First-principles data

Formula	Symmetry	System	Method	Remark	Result	expt.
La2Rh3Ni	R-3m	-	DFT (PBEsol)	-	lowest optical phonon at the zone centre (negative if imaginary) 74.90 cm⁻¹; resistivity from phonons at 300 K (in the basal plane) 28.83 μΩ cm; resistivity from phonons at 300 K (along c) 33.56 μΩ cm; electron-phonon coupling constant λ 0.260; electrons' mean free path at 300 K 6.063 nm	-
SrNi2As2	I4/mmm	-	DFT (PBEsol)	-	density of states within about 0.2 eV of the Fermi level 0.548 states/eV per atom; Drude plasma energy (mean over directions) 4.531 eV; Drude plasma energy (in the basal plane) 4.227 eV; Drude plasma energy (along c) 5.085 eV; resistivity times mean free path, ρλ (mean over directions) 12.93 10⁻¹⁶ Ω m²; resistivity times mean free path, ρλ (in the basal plane) 14.04 10⁻¹⁶ Ω m²	-
ordered K0.5Na0.5SnBr3	R3	-	TASK	-	hole mass (harmonic mean over directions) 0.649 m_e	-
Cs2Ba2BiSb	P-4m2	-	PET-MAD-S 1.6 (machine-learned potential)	-	shear modulus (Hill average) 7.35 GPa; Young's modulus (Hill average) 19.17 GPa; elastic constant C11 25.54 GPa; elastic constant C12 14.50 GPa; elastic constant C13 8.77 GPa; elastic constant C33 31.49 GPa	-
ZrPdSn	P6_3mc	-	DFT (r2SCAN)	-	volume 20.3 Å³/atom	ZrPdSn (F-43m): volume 21.05 Å³/atom (diffraction)
In4AsBi3	Pmm2	-	DFT (PBEsol)	-	bulk modulus 39 GPa	-
ordered ZnS0.25Se0.5Te0.25	Pmm2	-	mBEEF	doubtful: it includes the strain energy of another functional's geometry	energy of formation -0.69 eV/atom	-
SrZrAsPO8	Cm	-	optB88-vdW	doubtful: it includes the strain energy of another functional's geometry	energy of formation -2.71 eV/atom	-
ordered InP0.2Sb0.8	Imm2	-	DFT (PBEsol)	-	bulk modulus 46 GPa	-
Hf2NbCN2	I4mm	-	vdW-DF-cx	-	density of states within about 0.2 eV of the Fermi level 0.296 states/eV per atom	-
Rb2HfCl2Br4	C2/m	-	hybrid DFT (HSE06)	-	calculated smallest direct gap 4.404 eV	-
TiNb3B4	Pmm2	-	GAM	-	energy of formation -0.99 eV/atom	-
KLaTi2O6	Imm2	on the lattice of KLaSn2O6	LC-ωPBE	-	calculated band gap 9.48 eV	-
Ga7NP3As3	R3m	-	MS0	doubtful: it includes the strain energy of another functional's geometry	energy of formation -0.28 eV/atom	-
2H-ZnS	-	+2.25% shear strain between [1-100] and [0001]	HISS	without LO-TO splitting	top optical phonon 348 cm-1	unstrained ZnS (F-43m): highest zone-centre phonon 278 cm⁻¹ (at 16 K, by Raman scattering)
Hf2AlN	R-3m	-	DFT (PBEsol)	-	calculated band gap 0.00 eV	-